Crystal  Symmetry  Case  measured  Theory  Remark  Result
orthorhombic InGaO3  Cmc21, No. 36  -  -  HSE06+D3(BJ)  -  median optical excitation energy 10.61 eV
Cs2MoOBr5  I4mm  S substituting for O, 1 in 4  -  TASK  -  total spin moment per cell 4 μB; max. atomic spin moment ms 1.196 μB
tetragonal Cr2CoB2(101) surface  P4/mbm, No. 127  7.8 Å film  -  r²SCAN  -  total magnetic moment per atom 1.00 μB/atom
orthorhombic ordered Mg0.2Zn0.8S0.8Se0.2(100) surface  Imm2, No. 44  3.9 Å film  -  HSE06  -  average nearest-neighbour interatomic distance 2.282 Å; slab thickness between the outermost nuclei 2.959 Å; shortest interatomic distance 2.245 Å
rhombohedral Bi2S2Te  R-3m, No. 166  -  -  r2SCAN+rVV10  -  cell volume per atom 28.8 Å³ per atom
tetragonal FeCo3Al2  P4/mmm, No. 123  -  -  PBEsol  -  max. atomic spin moment ms 2.811 μB
tetragonal Ca3Pd2  P4/mbm, No. 127  neutral vacant calcium site (Va_Ca) (4-fold site), 30-atom cell  -  MS0  -  density of electronic states g(E) within roughly 0.4 eV on either side of the Fermi level 0.442 states/eV per atom
tetragonal PdSe(101) surface  P42/mmc, No. 131  12.7 Å film  -  HSE06  doubtful  electron affinity χ 5.18 eV
trigonal VSn4S5Se5  P3m1, No. 156  neutral vacant tin site (Va_Sn) (site 3 of 4), 45-atom cell, from the pure elements  -  PET-OMat-S (machine-learned potential)  doubtful: it includes the strain energy of another functional's geometry  energy of formation 4.24 eV
Mo3Ge4Si2  C2/m  neutral Ge vacancy (next to 3 Ge, 5 Mo and 2 Si), 27-atom cell  -  HSE06  -  density of electronic states g(E) within roughly 0.4 eV on either side of the Fermi level 0.337 states/eV per atom
monoclinic Hf2ZrSn2S10  Cm, No. 8  neutral vacant sulfur site (Va_S) (site 3 of 10), 30-atom cell, from the pure elements  -  HSE06+D3(BJ)  doubtful: it includes the strain energy of another functional's geometry  energy of formation 3.12 eV
Sr2AgGa4Ge3  C222  -  -  LDA  -  density of electronic states g(E) within roughly 0.4 eV on either side of the Fermi level 0.310 states/eV per atom
tetragonal WMn2Ga  P4/mmm, No. 123  -  -  r²SCAN  -  calculated band gap 0.00 eV
hexagonal Hf2Ge  P-62m, No. 189  -  -  r2SCAN+SOC  -  density of electronic states g(E) within roughly 0.4 eV on either side of the Fermi level 0.463 states/eV per atom
enargite Cu3AsS4  -  lead-on-copper substitution (Pb_Cu) (site 1 of 2), 1 in 12  undoped Cu3AsS4 (Pmn21): band gap 1.24 eV  HSE06  doubtful  calculated largest Eg near the Fermi energy 0.667 eV
orthorhombic Ba3SiI2(010) surface  Fddd, No. 70  3.5 Å film  -  r²SCAN  -  ionization potential (IP) 2.55 eV